The (100) surface of Ag2AsSe3 in Imm2 (9.1 Å film) was studied in r2SCAN+SOC, where its theoretical band gap equals 0.76 eV.

The (11-20) surface plane of SrMnTeO6 in P312, no. 149 (t_film = 10.2 Å) was studied in HSE12, where its theoretical band gap equals 3.64 eV.

A (110)-oriented film of WMoPt4 intermetallic (ca. 8 Å thick, outermost molybdenum exchanged for vanadium) was studied in r2SCAN meta-GGA, where its theoretical band gap equals 0.00 eV.

Within r2SCAN meta-GGA, Hf4ZrC5 in I4/mmm is found to have a theoretical band gap of 0.00 eV.

Zr4Ta2SiC4 in C2/m, no. 12 was studied in r2SCAN meta-GGA, where its theoretical band gap equals 0.00 eV.

Experimentally, ReO3 (Pm-3m) has a band gap of 0 eV (a metal, no gap). Within HISS, cubic ReO3 is found to have a theoretical band gap of 0.00 eV.

mercury platinum chloride (HgPtCl6) in C2/m, no. 12 was studied in r2SCAN+D3(BJ), where its theoretical band gap equals 1.55 eV.

The (10-10) surface plane of Ga3As2Sb in P31m, no. 157 (t_film = 6.2 Å) was studied in TASK, where its theoretical band gap equals 1.39 eV.

Bi6Se2S4Te3 in Cm, no. 8 was studied in PBEsol0, where its theoretical band gap equals 2.37 eV.

The (11-20) surface plane of titanium tungsten molybdenum carbide (Ti2WMoC4) in R3m, no. 160 (t_film = 6.1 Å) was studied in DFT (PBEsol), where its theoretical band gap equals 0.00 eV.

YLuS2Te in C2, no. 5 was studied in B3LYP, where its theoretical band gap equals 2.95 eV.

HfTaS2Se2 in Cm was studied in HSE06+D3(BJ), where its theoretical band gap equals 0.00 eV.